How well do first-principles methods describe α-NaFeO2-type SrHfN2?

Lattice constant c
- calculated, LDA: 17.47 Å
- calculated, PBEsol: 17.59 Å
- calculated, r²SCAN: 17.71 Å
- lab: 17.678 Å (powder X-ray diffraction)

Lattice constant a
- calculated, r²SCAN: 3.336 Å
- calculated, PBEsol: 3.317 Å
- calculated, LDA: 3.292 Å
- lab: 3.345 Å (powder X-ray diffraction)